Within r2SCAN, Pa$_{2}$BaO$_{6}$ (P6$_{3}$/mmc, No. 194) is found to have a formation enthalpy of -3.77 eV atom⁻¹.

Within r²SCAN+D4, (PBr3)(POCl3) (P-1) is found to have a formation enthalpy of -0.87 eV atom⁻¹.

Within r2SCAN, vlasovite (ZrNa$_{2}$Si$_{4}$O$_{11}$) (C2/c, No. 15) is found to have a formation enthalpy of -3.01 eV atom⁻¹.

Within r2SCAN, FePS$_{3}$ (C2/m, No. 12) is found to have a formation enthalpy of -0.41 eV atom⁻¹.

Within r2SCAN, CrLi$_{4}$N$_{3}$ (Cmce, No. 64) is found to have a formation enthalpy of -0.78 eV atom⁻¹.

VKF$_{3}$ (P6$_{3}$/mmc, No. 194) was studied in r2SCAN, where its formation enthalpy equals -3.00 eV atom⁻¹.

Within r²SCAN+rVV10, NaSbTeSe (Pm, No. 6) is found to have a formation enthalpy of -0.64 eV atom⁻¹.

CuYS$_{2}$ (R-3m, No. 166) was studied in PBE, where its formation enthalpy equals -1.34 eV atom⁻¹.

CaBr$_{2}$ (I4$_{1}$/amd, No. 141) was studied in r²SCAN+rVV10, where its formation enthalpy equals -2.26 eV atom⁻¹. In the lab, CaBr2 (Pnnm) shows a formation enthalpy of -162.2 kcal/mol (298 K).

Within r2SCAN, ZnSrAsF (P4/nmm, No. 129) is found to have a formation enthalpy of -2.12 eV atom⁻¹.

K2NiF4-type CoSr$_{2}$O$_{4}$ was studied in r2SCAN, where its formation enthalpy equals -2.30 eV atom⁻¹.

RhLi$_{2}$As (P4/nmm, No. 129) was studied in r2SCAN, where its formation enthalpy equals -0.55 eV atom⁻¹.

Hg$_{4}$O$_{2}$BrF (P-1, No. 2) was studied in r²SCAN+rVV10, where its formation enthalpy equals -0.66 eV atom⁻¹.

InAgRb$_{2}$Cl$_{6}$ double perovskite was studied in HSEsol, where its formation enthalpy equals -1.51 eV atom⁻¹.

Within r2SCAN, ZnCa$_{4}$N$_{6}$ (I4/mmm, No. 139) (no spin) is found to have a formation enthalpy of -0.67 eV atom⁻¹.

BaUO3 (Pnma) was studied in PBE, where its formation enthalpy equals -3.04 eV atom⁻¹. As measured, BaUO3 (phase not stated) has a formation enthalpy of -1690 kJ/mol (298.15 K, adopted value, derived from oxygen-rich BaUO3+x samples, solution calorimetry).

Within r2SCAN, RhBe (P213) is found to have a formation enthalpy of -0.41 eV atom⁻¹.

UNi₂P₂ (I4/mmm, #139) was studied in r2SCAN, where its formation enthalpy equals -0.90 eV atom⁻¹.

SrCuBSe3 (Cmcm) was studied in HSE06, where its formation enthalpy equals -0.81 eV atom⁻¹.

MnVAs$_{2}$ (P-3m1, No. 164) was studied in r²SCAN+rVV10, where its formation enthalpy equals -0.54 eV atom⁻¹.

Within r²SCAN+rVV10, Zr$_{5}$SiSb$_{3}$ (P6$_{3}$/mcm, No. 193) is found to have a formation enthalpy of -0.93 eV atom⁻¹.

V2BS (P63/mmc) was studied in r2SCAN, where its formation enthalpy equals -0.83 eV atom⁻¹.

Within r2SCAN, MoLiN$_{2}$F$_{4}$ (I-4, No. 82) is found to have a formation enthalpy of -2.03 eV atom⁻¹.

Sc$_{2}$Br$_{3}$ (C2/m, No. 12) was studied in r²SCAN+rVV10, where its formation enthalpy equals -1.62 eV atom⁻¹.

Lu2CuRuO6 (P21/c) was studied in r2SCAN, where its formation enthalpy equals -2.41 eV atom⁻¹.

Within r²SCAN+rVV10, Na2PdP2 (P21/c) is found to have a formation enthalpy of -0.58 eV atom⁻¹.

USbS (I4/mmm, No. 139) was studied in PBE, where its formation enthalpy equals -0.88 eV atom⁻¹.

CrCu$_{6}$O$_{8}$ (Fm-3m, No. 225) was studied in r²SCAN+U, where its formation enthalpy equals -0.99 eV atom⁻¹.

Within r²SCAN+U, CrBO3 (R-3c) is found to have a formation enthalpy of -2.55 eV atom⁻¹.

MgBrCl (P3m1, No. 156) was studied in HSE06+D3, where its formation enthalpy equals -1.89 eV atom⁻¹.

Within r²SCAN+rVV10, FeCsSe$_{2}$ (C2/m, No. 12) is found to have a formation enthalpy of -0.98 eV atom⁻¹.

FeKO$_{2}$ (Pbca, No. 61) was studied in r²SCAN+U, where its formation enthalpy equals -1.80 eV atom⁻¹. In experiments on it, the formation enthalpy is -691 kJ/mol (298 K, thermochemical tables).